Simulation summary

## NiMoO4 [Cmcm], spins parallel
HSE06 results
net magnetic moment μ: 0.3 μ_B/atom

## Cs2InH5 [P4/mmm]
HSE06 results
cell length a: 6.568 Å
cell length c: 4.131 Å
calculated density: 3.593 g cm⁻³
average nearest-neighbor distance ⟨dNN⟩: 2.242 Å
shortest In–neighbor distance in the first coordination shell: 1.920 Å
maximum distance from In to its first-shell neighbors: 2.066 Å

## LiFeP [#129], at 1.5 GPa
r²SCAN results
cell length a: 3.656 Å
cell length c: 5.784 Å
calculated density: 4.027 g cm⁻³
average nearest-neighbor distance ⟨dNN⟩: 2.316 Å
mean distance between the lithium site and the 18 closest atoms: 3.036 Å
expt.: LiFeP (P4/nmm) at ambient pressure: a = 3.696 Å (single crystal)

## RuFeIr4 [#47]
SevenNet-0 (machine-learned potential) results
bulk modulus B: 283 GPa

## CuInOTe [P4/nmm]
MACE-MPA-0 (machine-learned potential) results
mean atomic volume: 19 Å³ per atom

## CS2 [#136]
LDA results
remark: doubtful
effective mass of electrons: 1.68 m_0

## AsOF [#14]
rev-vdW-DF2 results
remark: doubtful
average nearest-neighbor distance ⟨dNN⟩: 1.816 Å
cell length a: 5.024 Å

## LaRuIrAsP [C222]
optB86b-vdW results
E_form: -0.9 eV atom⁻¹

## MnCo2Ir2ZnGa2 [#99]
optB88-vdW results
DOS near EF (about ±0.2 eV): 0.652 states/eV per atom
spin polarisation of the electronic states near the Fermi level: 49.06 %
largest local spin magnetic moment μ_spin: 3.065 Bohr magnetons

## MgGa2GeN4 [#25]
r²SCAN results
mean atomic volume: 12 Å³ per atom

## CH3N3O2S [#2], +2% uniaxial strain along [001]
HSE06+D3 results
calculated minimum direct band gap: 5.883 eV
hole conductivity effective mass (directional harmonic mean): 4.718 m_0
strain energy: 0.076 meV atom⁻¹
uniaxial tensile stress (negative in compression): 0.175 GPa

## Zr3Ge4 [#63], +1% biaxial strain in the (100) plane
r²SCAN results
mean atomic volume: 19 Å³ per atom

## Ba5Sb2OTe [P4/mmm], on the lattice of Ba5Sb2OSe
TASK results
calculated minimum direct band gap: 1.591 eV

## Ni6Ag2SnPb11 [#6]
MACE-MPA-0 (machine-learned potential) results
mean atomic volume: 23 Å³ per atom

## CsTaCl3 [#194]
PBEsol+SOC results
remark: doubtful: a missing or small moment may come from starting with too little spin, or none
DOS near EF (about ±0.2 eV): 0.281 states/eV per atom

## Cr3Cu [#194]
PET-OMat-S (machine-learned potential) results
mean atomic volume: 12 Å³ per atom